DFT results

trigonal ordered Ga₀.₅Al₀.₅P₀.₅Sb₀.₅ (space group P3m1), (112̄0)-oriented surface, d_slab = 4.1 Å | DFT (LDA) | E_vac − E_VBM: 5.6 eV
ZrAgZnC2 (space group I-4m2), (100) surface, 4.1 Å film | PET-OMAD-S (machine-learned potential) | γ_surf: 1.0 J/m^2
monoclinic ordered Hf₀.₅Zr₀.₅O₂ (space group P2₁/m), V_Zr[0], 24-atom supercell | DFT-PBEsol | average outward breathing displacement of the defect's nearest neighbours: 0.184 Å | maximum atomic displacement in the host lattice: 0.475 Å
BrPZn₂, Se_P in a sheet, x_Se = 25% | revPBE+D3(BJ) (remark: doubtful) | work function φ: 2.6 eV
HgZnTe2 (space group R3m), (11-20) surface, 11.3 Å film | DFT-PBE | E_vac − E_VBM: 5.1 eV
In4AlP5 (space group I-4), (100) surface, 18.5 Å film | HSE06@PBE | calculated bandgap: 1.6 eV [experiment: Al0.2In0.8P (P63mc): band gap = 1.8 eV (nanostructure, 300 K, broad cathodoluminescence peak assigned to the shell)]
rock-salt lead selenide, (001)-oriented surface, d_slab = 12.5 Å | rSCAN | γ_surf: 0.2 J/m^2
orthorhombic Ge₂O₈SnZr (space group C222) | DFT-PBEsol | bulk elastic modulus: 170 GPa
orthorhombic Cu₂Ni (space group Immm) | DFT (r2SCAN) | average volume per atom: 11 Å^3/atom
WC-type TaC (space group P-6m2), O substituting for C, 1 in 18 | DFT-PBE | average DOS within approximately ±0.4 eV of the Fermi level: 0.705 states/eV per atom
monoclinic Mo₃Ni₂ (space group C2/m) | DFT-PBE | mean bond length at the Mo site for 8-fold coordination: 2.630 Å
rhombohedral ordered Sn₀.₅Ge₀.₂₅Si₀.₂₅ (space group R3m), (112̄0)-oriented surface, H-capped slab of thickness 8.6 Å | optB88-vdW | calculated min. direct gap: 1.068 eV